alpha-Ti in P63/mmc, +1.5% biaxial strain in the (10-10) plane, other dimensions held
functional: r2SCAN
room-temperature resistivity: 49.2 uOhm cm
expt.: unstrained Ti (P63/mmc): resistivity = 42 μΩ cm (293 K, handbook value)

monoclinic K2HOCl in P2_1/m, uniaxially strained by +2% along [001]
functional: PBEsol
remark: without LO-TO splitting
highest optical phonon frequency at Γ: 3644 1/cm

cubic RhNbSb in F-43m
functional: PBEsol
density of electronic states g(E) within roughly 0.4 eV on either side of the Fermi level: 1.089 states/eV per atom
electron spin polarization in an energy window around EF: 20.09 %
largest on-site spin moment: 0.475 Bohr magnetons

CaScLi2Ga2 in P-3m1, on the lattice of CaScCu2Ga2
functional: HISS
density of electronic states g(E) within roughly 0.2 eV on either side of the Fermi level: 0.400 states/eV per atom